With r²SCAN, we obtain for Pd8SbTe2 (space group #12) a theoretical band gap of 0.00 eV.

Calculations on the (100) Sn2SrTe3 surface (space group #71) (9.1 Å thick film) with HSEsol yield a theoretical band gap of 1.39 eV.

With rev-vdW-DF2, we obtain for Zn2MoHf2 (space group #65) a theoretical band gap of 0.00 eV.

With HSE06, we obtain for the (10-10) Ga2VZr6 surface (space group #189) (19.6 Å thick film) a theoretical band gap of 0.00 eV.

Calculations on PtB (space group I4/mmm) with PBEsol yield a theoretical band gap of 0.00 eV.

With SCAN+rVV10, we obtain for the (10-10) surface of HfCoAl (space group P-62m) (11.8 Å film) a theoretical band gap of 0.00 eV.

Calculations on the (10-10) Ti6N2O surface (space group #162) (13.4 Å thick film) with HISS yield a theoretical band gap of 0.00 eV.

With HISS, we obtain for ordered In0.6Al0.4P0.8As0.2 (space group #44) a theoretical band gap of 2.32 eV.

With r2SCAN+SOC, we obtain for the (110) SnZn2Mg3 surface (space group #123) (9.4 Å thick film) a theoretical band gap of 0.00 eV.

Calculations on the (11-20) ordered Mg0.5Hg0.5Te surface (space group #156) (9.2 Å thick film) with HSE06 yield a theoretical band gap of 2.14 eV.

Calculations on Pb2Pd4YMg (space group #12) with BEEF-vdW yield a theoretical band gap of 0.00 eV.

Calculations on Mo3ZrS6Te2 (space group Imm2) with rVV10 yield a theoretical band gap of 0.00 eV.

With HSE06, we obtain for the (0001) hexagonal YH3O3 surface (8.7 Å thick film) a theoretical band gap of 5.38 eV.

With HSE06, we obtain for CdK2SbH (space group #11) a theoretical band gap of 1.52 eV.

With SG4, we obtain for MgHfNiCu (space group F-43m) a theoretical band gap of 0.00 eV.

Calculations on Sb2WO6 (space group #12) with r²SCAN yield a theoretical band gap of 1.64 eV. In experiments on Sb2WO6 (P-1), the band gap is 2.38 eV (nanostructure, UV-vis absorption edge of a suspension).

With HSE06, we obtain for the (100) Cu2MoTi5 surface (space group #139) (8.9 Å thick film) a theoretical band gap of 0.00 eV.

Calculations on ordered Sn0.5Ge0.5Se (space group #11) with r²SCAN yield a theoretical band gap of 1.00 eV.

With HSE06, we obtain for ordered IrIn0.5Ga0.5 (space group #123) a theoretical band gap of 0.00 eV.

With HISS, we obtain for the (010) surface of Ta3O7F (space group Cmmm) (5.3 Å film) a theoretical band gap of 4.67 eV.

Calculations on the (110) ZnPdBaSb2 surface (space group #129) (7.1 Å thick film) with HSE06 yield a theoretical band gap of 0.00 eV.

Calculations on the (010) NbCuK2Se4 surface (space group #70) (6.7 Å thick film) with BEEF-vdW yield a theoretical band gap of 1.54 eV.

With r2SCAN+SOC, we obtain for the (010) monoclinic Pt3Si surface (11.7 Å thick film) a theoretical band gap of 0.00 eV.

With PBEsol, we obtain for NiCa2 (space group #63) a theoretical band gap of 0.00 eV.

Calculations on the (100) surface of La5In3 (space group I4/mcm) (12.7 Å film) with HSE06 yield a theoretical band gap of 0.00 eV.

With GAM, we obtain for the (110) orthorhombic lanthanum orthotantalate surface (7.6 Å thick film) a theoretical band gap of 3.13 eV.

With HSE06, we obtain for Nd2CuZn4Ga3 (space group P-4m2) a theoretical band gap of 0.00 eV.

Calculations on a film with its surfaces parallel to the (11-20) planes of InZr2N (with a thickness of about 10 Å, orientation given in the ordered crystal's own axes) with PBEsol yield a theoretical band gap of 0.00 eV.

With HSEsol, we obtain for the (100) MgSbSe2I surface (space group #12) (19.8 Å thick film) a theoretical band gap of 1.49 eV.

With HSE06, we obtain for the (100) Au2Sr4N surface (space group #139) (7.6 Å thick film) a theoretical band gap of 0.00 eV.

With HSE06, we obtain for the (001) NbTiSc2Ge2 surface (space group #115) (14.6 Å thick film) a theoretical band gap of 0.00 eV.

Calculations on an ultrathin sheet of Ti2PS2 (space group #166) (1-layer slab) with HISS yield a theoretical band gap of 0.00 eV.